Simulation summary

At the MACE-MPA-0 (machine-learned potential) level, Co3In2 [P4/mmm] shows a lowest ω_opt(Γ) (< 0 if imaginary) of 61.47 1/cm. According to r2SCAN, orthorhombic CsMg₃ZnPAs₂ [Pmm2] has a distance from zinc to the furthest atom in its first coordination sphere of 3.205 Å. According to HSE06, orthorhombic ordered Sn₀.₂₅Ge₀.₁₂₅Si₀.₆₂₅ [Amm2] has a calculated bandgap energy of 0.85 eV. According to HSE06+D3(BJ), triclinic C₁₈H₄Cl₄As₄S₄ [P-1] (+3% [001] uniaxial strain, lateral dimensions fixed) has a calculated bandgap energy of 1.51 eV. At the HSE12 level, Heusler AuAgZn₂ shows a bulk elastic modulus of 113 GPa. According to PBEsol, PtNi2Ge4 [R-3m] has a volume per atom of 15.1 Å3/atom. At the HISS level, C18H4F4N4S4 [P-1] (at 3 GPa) shows a calculated Eg (direct) of 2.402 eV and a mh* (harmonic average over directions) of 1.314 mₑ. According to MVS, Ga5Al3Te3Se5 [P3m1] (at 2 GPa) has an effective mass of electrons of 0.54 mₑ. At the r2SCAN level, tetragonal Hf₂CN [I4₁/amd] shows a DOS within ~0.4 eV of EF of 0.201 states/eV per atom and a total-energy difference E − E(ordered Pmm2) of -11.07 meV atom⁻¹. At the r2SCAN level, tetragonal CrGeAl₂ [I4/mmm] shows a DOS within ~0.4 eV of EF of 0.388 states/eV per atom and a largest local magnetic moment (spin contribution) of 2.604 μB. According to rVV10, orthorhombic TaCoSe₅ [Cmcm] has a ΔHf of -0.41 eV/atom. According to PBEsol, δ-TiH₂ [Fm-3m] (ε_[110] = -1%, uniaxial) has a volume per atom of 7.0 Å3/atom. In the lab, unstrained TiH2 (Fm-3m) shows a volume of 7.42 Å³/atom (diffraction). At the PBEsol level, orthorhombic Sr₁₂Ag₂MgIn [Cmmm] shows a volume per atom of 41.3 Å3/atom. At the PBEsol level, tetragonal Sr₄CaCu [P4/mmm] (remark: without LO-TO splitting) shows a maximum zone-center phonon frequency (no LO-TO splitting) of 131 1/cm. At the PET-OMat-S (machine-learned potential) level, trigonal NiRhF₆ [P-3] shows a volume per atom of 12.5 Å3/atom. At the SG4 level, orthorhombic YNiSn₂ [Cmcm] (lattice fixed to that of YNiGe₂) shows a DOS within ~0.2 eV of EF of 0.368 states/eV per atom. According to PBEsol+SOC, Co4Ni3Pt [P2/m] has a DOS within ~0.2 eV of EF of 1.143 states/eV per atom, a largest local magnetic moment (spin contribution) of 1.747 μB and a magnitude of the largest atomic orbital magnetic moment of 0.073 μB. According to optB88-vdW, monoclinic HfZrSn₂S₈ [P2/m] (under +6.75% shear between [100] and [010]) (remark: doubtful: the gap is so narrow that the bands may be crossed or inverted) has a calculated Eg (direct) of 0.579 eV. At the MS1 level, tetragonal RuIrNi₃Al₅ [P4mm] shows a ΔHf of -0.79 eV/atom. According to PBEsol, cubic WPbO₄ [P2₁3] has a mh* (harmonic average over directions) of 4.280 mₑ. At the r2SCAN level, tetragonal Ti₅Te₄ [I4/m] (at 0.5 gigapascals) shows a volume per atom of 21.5 Å3/atom. Measurements on Ti5Te4 (I4/m) at ambient pressure find a volume of 21.65 Å³/atom (diffraction). At the HSE12 level, tetragonal ordered In₀.₈Ga₀.₂N [I-4] (+2.4% (001) biaxial strain) shows a calculated Eg (direct) of 1.059 eV, a ΔE vs. the undeformed cell of 8.479 meV atom⁻¹ and an avg. in-plane stress (+ = tension) of 3.830 GPa. Measurements on In0.8Ga0.2N (alloy, P63mc) find a band gap of 0.98 eV (film, 10 K, photoluminescence). According to HSE06, cubic MnFe₂Si [Fm-3m] (ε_biax = +2% in the (001) plane, all other strains zero) has a DOS within ~0.2 eV of EF of 0.464 states/eV per atom, a spin polarisation near the Fermi level of -36.20 % and a largest local magnetic moment (spin contribution) of 3.203 μB. According to r²SCAN+rVV10, orthorhombic NbNi₂Al₈ [Immm] (+1.5% (100) biaxial strain) has a volume per atom of 14.9 Å3/atom.